According to r2SCAN, BaSrPbF6 (Imm2) has a volume of 17.7 Å³/atom. At the WC level, SrMoF<sub>6</sub> (strontium molybdenum fluoride) (Fm-3m) shows a volume of 20.6 Å³/atom. According to SevenNet-0 (machine-learned potential), Sr<sub>2</sub>ScTaO<sub>6</sub> (strontium scandium tantalum oxide) (P4/mmm) has a volume of 13.7 Å³/atom. According to r2SCAN, Au<sub>3</sub>Ag<sub>4</sub>Cu<sub>2</sub>In<sub>3</sub> intermetallic (P3m1) has a volume of 17.9 Å³/atom. At the N12 level, As<sub>3</sub>Ga<sub>4</sub>Sb (Cm) shows a volume of 24.0 Å³/atom. According to HSE06, RuCoAg<sub>2</sub>Al<sub>6</sub> intermetallic (P3m1) (-2.4% biaxial strain in the (10-10) plane) has a volume of 15.3 Å³/atom. At the TM level, AuZn<sub>2</sub>Pd intermetallic (P4/mmm) shows a volume of 14.5 Å³/atom. At the r2SCAN level, WIr<sub>5</sub>Al<sub>4</sub> intermetallic (P4/mmm) shows a volume of 13.7 Å³/atom. At the PBEsol level, MgZnHfO<sub>4</sub> (magnesium zinc hafnium oxide) (Imma) shows a volume of 11.6 Å³/atom. Measurements on InBr (Cmcm) find a volume of 32.67 Å³/atom (diffraction). According to PBEsol, InBr (indium bromide) (Cmcm) has a volume of 30.0 Å³/atom. At the r2SCAN level, Ca5Ga4Sn (P4/mmm) shows a volume of 25.1 Å³/atom. According to r2SCAN, Ga4AlAs2Sb3 (Imm2) (+1% biaxial strain in the (100) plane) has a volume of 26.8 Å³/atom. According to HSE06+D3, C<sub>4</sub>H<sub>12</sub>Br<sub>4</sub>FeP (F-43m) has a volume of 15.7 Å³/atom. At the r2SCAN level, BaO<sub>3</sub>Si (P2<sub>1</sub>2<sub>1</sub>2<sub>1</sub>) shows a volume of 16.1 Å³/atom. According to r2SCAN-L, TlAu2Sb (P4/mmm) has a volume of 24.7 Å³/atom. At the r2SCAN level, La<sub>2</sub>MnFeO<sub>6</sub> (lanthanum manganese iron oxide) (R-3) shows a volume of 11.8 Å³/atom. At the PBEsol level, MnFe<sub>4</sub>Co<sub>2</sub>Ni intermetallic (I4/mmm) shows a volume of 11.0 Å³/atom. At the PBEsol level, In<sub>2</sub>S<sub>2</sub>Te (Immm) shows a volume of 26.8 Å³/atom. According to PET-OMat-S (machine-learned potential), MgPb<sub>5</sub>Se<sub>3</sub>Te<sub>3</sub> (P3m1) has a volume of 31.1 Å³/atom. According to r2SCAN, PdNi<sub>2</sub>InSb (palladium nickel indium antimonide) (P3m1) (+3% biaxial strain in the (0001) plane) has a volume of 17.0 Å³/atom. At the PBEsol level, GaB5N3Sb3 (Cm) shows a volume of 14.8 Å³/atom. According to r2SCAN, Zr<sub>2</sub>Au<sub>4</sub>Ga<sub>3</sub> intermetallic (C2/m) has a volume of 18.3 Å³/atom. According to TM, Ca<sub>2</sub>BiI (calcium bismuth iodide) (P4/mmm) has a volume of 33.3 Å³/atom. At the SevenNet-l3i5 (machine-learned potential) level, NbCo<sub>6</sub>Mo intermetallic (P4/mmm) shows a volume of 12.0 Å³/atom.